Simulation summary

Within r²SCAN, YWB4 (#55) is found to have a lattice parameter a of 6.032 Å, a unit cell dimension b of 11.65 Å, a unit-cell parameter c of 3.621 Å, a density of 8.249 g cm⁻³, a mean nearest-neighbour distance of 2.029 Å and a minimum interatomic distance of 1.758 Å. When YWB4 (Pbam) is measured, a = 6.037, b = 11.66, c = 3.598 Å (diffraction, on the paper's own axes).
Al_Ga in Ga4NPAs2 (#121) (substituted fraction x = 1/16) was studied in GGA-PBEsol, where its energy of substitution equals -0.62 eV.
Within r²SCAN, Ni3Al (P63/mmc) is found to have an average DOS within approximately ±0.4 eV of the Fermi level of 0.740 states/eV per atom, a spin polarisation in the vicinity of the Fermi level of -43.88 % and a maximum atom-resolved spin moment of 0.289 μ_B. In the lab, Ni3Al (cubic Cu3Au type (L1_2), Pm-3m) shows an ordered moment of 0.075 μB (for Ni, magnetisation).
K2SrZn2S4(0 1 0) (#12) (6.0 Å thick film) was studied in r2SCAN+D3(BJ)-ATM, where its theoretical smallest valence-to-conduction band gap at the same k-point equals 2.188 eV.
CaAg2GeS2Se2 (C2) was studied in PBEsol+D3(BJ), where its theoretical bandgap equals 0.31 eV.
Within r2SCAN+rVV10, a sheet of Zr2Se3Te (Cc) (1 layer) is found to have an ionisation energy of 5.51 eV.
W_Ge in Hf3Ge2 (#127) (substituted fraction x = 1/12) was studied in optPBE-vdW, where its average DOS within approximately ±0.4 eV of the Fermi level equals 0.660 states/eV per atom.
Sc4SbTeSe2 (#10) was studied in GGA-PBEsol, where its volume equals 21.9 Å3/atom.
Within r2SCAN+D3(BJ), Y_Ta in β-TaNO (#14) (substituted fraction x = 1/8) is found to have an energy of substitution of 2.11 eV.
Within r²SCAN, As_O (6-fold site) in orthorhombic perovskite KNbO3 (substituted fraction x = 1/18) is found to have a lattice parameter a of 3.845 Å, a unit cell dimension b of 6.541 Å, a unit-cell parameter c of 6.527 Å, an average distance from the dopant atom to the nearest neighboring atom of 2.402 Å and a relative change in volume per atom of 20.10 %.
Within vdW-DF-cx, W_Si (site 2 of 2) in SiSe2 (#14) (substituted fraction x = 1/8) (remark: doubtful: it includes the strain energy of another functional's geometry) is found to have an energy of substitution of 2.58 eV.
Re_Ta in Sr2ScTaO6 (#12) (substituted fraction x = 1/4) was studied in GGA-PBEsol (remark: doubtful: two programs disagree under PBEsol), where its maximum atom-resolved spin moment equals 0.939 μ_B.
SnGeBi2Se5(0 1 0) (#8) (8.7 Å thick film) was studied in rSCAN, where its ionisation energy equals 4.92 eV.
Within HISS, SrPb2Te2Se (C2/m) is found to have a hole effective mass m_h* harmonically averaged over directions of 0.318 m0 and a mixing energy relative to SrPb2Te3 and SrPb2Se3 in the P-3m1 structure of 7.016 meV per atom.
Within LDA, Ir_Co (site 1 of 5) in Co5NiCu4 (#156) (dopant: Ir, 20%) is found to have an average DOS within approximately ±0.4 eV of the Fermi level of 0.973 states/eV per atom, a spin polarisation in the vicinity of the Fermi level of -44.04 %, a net magnetic moment of the simulation cell (spin only) of 6.727 μ_B and a maximum atom-resolved spin moment of 1.601 μ_B.
Within GGA-PBEsol, Nb_Ti (site 1 of 2) in Ti3GeO8 (#115) (substituted fraction x = 1/12) (remark: doubtful: the k-mesh, or the interpolation on it, may be too coarse) is found to have a net magnetic moment of the simulation cell (spin only) of 0.336 μ_B and a maximum atom-resolved spin moment of 0.035 μ_B.